Within DFT (PBEsol), Nb3V (Cmcm) is found to have a density of states within about 0.2 eV of the Fermi level of 1.478 states/eV per atom.
Within r2SCAN meta-GGA, the Hf-Au-Zn compound HfAu₄Zn (F4̄3m) is found to have a density of states within about 0.2 eV of the Fermi level of 0.345 states/eV per atom.
Within r2SCAN meta-GGA, AuInSSe (P4mm) is found to have a density of states within about 0.2 eV of the Fermi level of 0.211 states/eV per atom.
Within HSE06 hybrid DFT, YTi₂As₃ (yttrium titanium arsenide) (I4/mmm) is found to have a density of states within about 0.2 eV of the Fermi level of 0.510 states/eV per atom.
W2S3 (P21/m) (+1% biaxial strain in the (001) plane) was studied in r2SCAN meta-GGA, where its density of states within about 0.2 eV of the Fermi level equals 0.292 states/eV per atom, its energy relative to the unstrained cell equals 2.247 meV/atom and its mean in-plane stress, positive in tension equals 2.272 GPa.
the Pd-Au-Ag-Sn compound Pd₂AuAgSn₄ (P3̄m1) (+1.5% uniaxial strain along [0001], other dimensions held) was studied in OFR2, where its density of states within about 0.2 eV of the Fermi level equals 0.364 states/eV per atom and its uniaxial stress, positive in tension equals 2.148 GPa.
Within optB88-vdW, the Ti-Au-In compound Ti₃AuIn₂ (P4/mmm) (-3% biaxial strain in the (001) plane) is found to have a density of states within about 0.2 eV of the Fermi level of 1.002 states/eV per atom.
Within DFT (PBEsol), Rh2AgGe (Fm-3m) is found to have a density of states within about 0.2 eV of the Fermi level of 0.423 states/eV per atom, a mean Fermi velocity of 4.828 10⁵ m/s, a shear modulus (Hill average) of 24.17 GPa, a Young's modulus (Hill average) of 69.80 GPa, an elastic constant C11 of 262.1 GPa and an elastic constant C12 of 179.7 GPa.
Nb₃Sb (niobium antimonide) (Pm3̄n) (+1% uniaxial strain along [001]) was studied in DFT (PBEsol), where its density of states within about 0.2 eV of the Fermi level equals 0.576 states/eV per atom, its energy relative to the unstrained cell equals 1.454 meV/atom and its uniaxial stress, positive in tension equals 2.821 GPa.
the W-Ru-Cu compound WRuCu (I4mm) (+2% biaxial strain in the (110) plane) was studied in AM05, where its density of states within about 0.2 eV of the Fermi level equals 0.946 states/eV per atom and its mean Fermi velocity equals 2.057 10⁵ m/s.
Ti3Ag3Pt2 (R-3m) was studied in BLYP, where its density of states within about 0.2 eV of the Fermi level equals 1.180 states/eV per atom.
ScGe₂ (scandium germanide) (Cmcm) was studied in HSE06 hybrid DFT, where its density of states within about 0.2 eV of the Fermi level equals 0.315 states/eV per atom.
the Mg-Ir-Sn compound MgIr₂Sn₂ (Pmmn) was studied in r2SCAN meta-GGA, where its density of states within about 0.2 eV of the Fermi level equals 0.383 states/eV per atom.
FeS (P-6m2) (at 12 GPa) was studied in MS1 (remark: not the ground state), where its density of states within about 0.2 eV of the Fermi level equals 0.538 states/eV per atom, its mean Fermi velocity equals 4.950 10⁵ m/s, its spin polarisation near the Fermi level equals 5.03 % and its largest spin moment on one atom equals 2.638 μB. In experiments on FeS (P-62c) at ambient pressure, the ordered moment is 3.21 μB (for Fe).
Within vdW-DF2, the Ti-Co compound TiCo₇ (Fm3̄m) is found to have a density of states within about 0.2 eV of the Fermi level of 1.342 states/eV per atom, a spin polarisation near the Fermi level of -33.95 % and a largest spin moment on one atom of 1.255 μB.
Within HSE06 hybrid DFT, Sc4Co2NiZn (R-3m) (+3% uniaxial strain along [1-100]) is found to have a density of states within about 0.2 eV of the Fermi level of 0.523 states/eV per atom, an energy relative to the unstrained cell of 6.223 meV/atom and a uniaxial stress, positive in tension of 4.069 GPa.